{"formula": "Pb3GeSi6", "sg": "R3m, #160", "case": "cell parameters taken from Sn3GeSi6", "xc": "SCAN+rVV10", "density of states within about 0.2 eV of the Fermi level [states/eV per atom]": 0.119}
{"formula": "Cs2Pd2PtSe4", "sg": "Fmmm", "case": "+1.5% biaxial strain in the (010) plane", "xc": "PBEsol", "remark": "without LO-TO splitting", "highest zone-center phonon frequency [cm⁻¹]": 246}
{"formula": "In2GaAl2As5", "sg": "R3m, #160", "xc": "r2SCAN+D3(BJ)-ATM", "hole mass (harmonic mean over directions) [m_e]": 0.152}
{"formula": "WPd3", "sg": "P63/mmc, #194", "xc": "LDA", "volume [Å³ per atom]": 14.3}
{"formula": "BaCaAg2Te2F2", "sg": "P4mm, #99", "case": "under an applied pressure of 3 GPa", "xc": "PBEsol", "static dielectric constant": 14.7}
{"formula": "CsLiZnO2", "sg": "P3m1, #156", "xc": "WC", "formation energy [eV per atom]": -1.54}
{"formula": "Zr3C2", "sg": "P-3m1", "case": "+0.75% biaxial strain in the (11-20) plane", "xc": "r²SCAN", "strain normal to the (11-20) plane [%]": -0.358}
{"formula": "TiCu4Al", "sg": "F-43m, #216", "xc": "PBEsol", "remark": "without LO-TO splitting", "highest zone-center phonon frequency [cm⁻¹]": 382}
{"formula": "KAlO3", "sg": "P4mm, #99", "xc": "SevenNet-0 (machine-learned potential)", "remark": "without LO-TO splitting", "highest zone-center phonon frequency [cm⁻¹]": 661}
{"formula": "Hf2ZrCu", "sg": "P4/mmm", "xc": "LDA", "formation energy [eV per atom]": -0.09}
{"formula": "ErCu4Zn", "sg": "F-43m, #216", "case": "cell parameters taken from ScCu4Zn", "xc": "PBEsol+SOC", "density of states within about 0.2 eV of the Fermi level [states/eV per atom]": 1.285, "largest spin moment on one atom [μB]": 2.417, "largest orbital moment on one atom, in size [μB]": 3.331}
{"formula": "Al3Ge", "sg": "Pm-3m", "xc": "PBEsol+D3(BJ)", "volume [Å³ per atom]": 16.1}
{"formula": "BaS2", "sg": "Immm, #71", "case": "(010)-plane biaxial strain: +3.6%, cell clamped out of plane", "xc": "r²SCAN", "energy relative to the unstrained cell [meV/atom]": 17.51, "mean in-plane stress, positive in tension [GPa]": 2.444}
{"formula": "Mo2WSe6", "sg": "Cm, #8", "case": "under an applied pressure of 1 GPa", "xc": "GFN1-xTB (tight binding)", "remark": "doubtful: it relaxed to a cell whose proportions differ from the given one's by over 8%; without LO-TO splitting", "highest zone-center phonon frequency [cm⁻¹]": 303}
{"formula": "1T-PdSe2", "sg": "P-3m1", "case": "at 15 GPa", "xc": "rev-vdW-DF2", "lowest optical phonon at the zone centre (negative if imaginary) [cm⁻¹]": 127.0}
{"formula": "AuGaSe2", "sg": "I-42m, #121", "xc": "HSE06", "calculated band gap [eV]": 2.11}
{"formula": "Ti3Mo2", "sg": "I4/mmm, #139", "xc": "r²SCAN", "density of states within about 0.2 eV of the Fermi level [states/eV per atom]": 1.490, "Drude plasma energy (mean over directions) [eV]": 5.487, "Drude plasma energy (in the basal plane) [eV]": 5.675, "Drude plasma energy (along c) [eV]": 5.090, "resistivity times mean free path, ρλ (mean over directions) [10⁻¹⁶ Ω m²]": 6.030, "resistivity times mean free path, ρλ (in the basal plane) [10⁻¹⁶ Ω m²]": 5.315}
{"formula": "wurtzite-stannite Ag2ZnSiS4", "case": "biaxially strained by +1% in the (001) plane", "xc": "PBEsol", "volume [Å³ per atom]": 20.4}
{"formula": "ordered PbS0.2Te0.8", "sg": "R3m, #160", "xc": "r²SCAN", "volume [Å³ per atom]": 43.3}
{"formula": "ZrHfSn", "sg": "P4/nmm, #129", "xc": "r²SCAN", "resistivity from phonons at 300 K (in the basal plane) [μΩ cm]": 31.67, "resistivity from phonons at 300 K (along c) [μΩ cm]": 146.4, "electron-phonon coupling constant λ": 0.497, "electrons' mean free path at 300 K [nm]": 3.987}
{"formula": "Rh2PtIn", "sg": "I4/mmm", "xc": "r²SCAN", "resistivity times mean free path, ρλ (along c) [10⁻¹⁶ Ω m²]": 12.38}
{"formula": "ZnSiN2", "sg": "I-42d", "case": "+2% biaxial strain in the (110) plane, other dimensions held", "xc": "r²SCAN", "remark": "without LO-TO splitting", "highest zone-center phonon frequency [cm⁻¹]": 855}
{"formula": "Cu2Au2Ag", "sg": "C2/c", "case": "+1.5% biaxial strain in the (001) plane", "xc": "HSE03", "volume [Å³ per atom]": 15.7}
{"formula": "SrCaTi2SnO8", "sg": "Cm, #8", "xc": "SCAN0", "calculated band gap [eV]": 5.74}
{"formula": "In3Al2AsSb4", "sg": "R3m, #160", "case": "biaxially strained by +1% in the (10-10) plane", "xc": "SevenNet-0 (machine-learned potential)", "volume [Å³ per atom]": 32.8}
{"formula": "Ga5P2As2Sb", "sg": "R3m", "xc": "PBEsol", "lowest optical phonon at the zone centre (negative if imaginary) [cm⁻¹]": 38.32}
{"formula": "LaPdCuZn", "sg": "R3m, #160", "xc": "LDA", "formation energy [eV per atom]": -0.45}
{"formula": "ZrS2Br2", "sg": "C2/m, #12", "case": "biaxially strained by +2% in the (001) plane", "xc": "HSE06+D3", "lowest optical phonon at the zone centre (negative if imaginary) [cm⁻¹]": 54.64}
{"formula": "ordered MgS0.6Te0.4", "sg": "Imm2, #44", "xc": "DD-RSH-CAM", "calculated band gap [eV]": 3.23}
{"formula": "LiNbO2", "sg": "P63/mmc", "case": "+1.6% biaxial strain in the (11-20) plane", "xc": "LDA", "volume [Å³ per atom]": 9.4, "lab value": "unstrained LiNbO2 (P63/mmc): volume = 9.66 Å³/atom (diffraction)"}
{"formula": "ScZnAsO", "sg": "P4/nmm, #129", "xc": "PBEsol", "hole mass (harmonic mean over directions) [m_e]": 0.351, "shear modulus (Hill average) [GPa]": 31.99, "Young's modulus (Hill average) [GPa]": 85.69, "elastic constant C11 [GPa]": 200.2, "elastic constant C12 [GPa]": 45.00}
{"formula": "Ag4Ti2S2Te3Se", "sg": "P1, #1", "xc": "HSE06", "formation energy [eV per atom]": -0.57}